First-principles data

crystal  symmetry  system  functional  result  experiment
Ba$_2$SrO$_3$  Immm  +1.5% [010] uniaxial strain  LDA  calculated min. direct gap 2.187 eV  -
SrO  P6$_3$/mmc  initial symmetry P63/mmc  r²SCAN0  calculated min. direct gap 4.928 eV; E − E$_{rocksalt}$ 91.81 meV atom⁻¹  SrO (NaCl type, Fm-3m): smallest direct gap 5.79 eV (single crystal, 2 K, direct gap at X point)
HfSiGe2O8  Cmmm  -  HSE06  calculated min. direct gap 4.293 eV  -
Ca$_2$SbBr  R-3m  using the Sr$_2$SbBr cell parameters  LDA  calculated min. direct gap 0.996 eV  -
Sn2Nb2O7  C2/m  -  HSE06  calculated min. direct gap 3.029 eV  -
CdSiN$_2$  I-42d  P = 8 GPa  M06-HF  calculated min. direct gap 10.59 eV  -
MgBeZnSe$_3$  P3m1  -  HISS  calculated min. direct gap 3.673 eV  -
Li$_2$NaTaS$_4$  P-42m  ε$_{biax}$ = +1.5% in the (001) plane  PBEsol  calculated min. direct gap 3.282 eV  -
Ga$_2$BP$_3$  Imm2  -  HSE06  calculated min. direct gap 1.924 eV; hole eff. mass (directional harmonic avg.) 0.256 m_0  -
MgWO4  Cmcm  -  PBEsol  calculated min. direct gap 4.652 eV  MgWO4 (P2/c): optical gap 4.17 eV (at an unstated temperature, by ultraviolet–visible spectroscopy, on a sample made by solid-state reaction)
CdAs$_2$O$_6$  P-31m  -  MS2  calculated min. direct gap 3.085 eV  -
Ba$_2$SrAs$_2$  P-3m1  -  HSE06  calculated min. direct gap 1.220 eV; hole eff. mass (directional harmonic avg.) 0.393 m_0  -
rhombohedral CsIrSe₂  #166  at the lattice parameters of CsIrS₂  PBEsol  calculated min. direct gap 1.116 eV  -
IBrCl$_2$  P-1  P = 2 GPa  DD-r²SCANH  calculated min. direct gap 3.043 eV  -
chalcostibite CuSbS$_2$  -  +1.5% [100] uniaxial strain  LDA  calculated min. direct gap 0.648 eV  unstrained CuSbS2 (Pnma): smallest direct gap 1.6 eV (300 K, optical absorption)
Cd$_2$ZnSeTe$_2$  I-4m2  -  HSE06  calculated min. direct gap 1.476 eV  -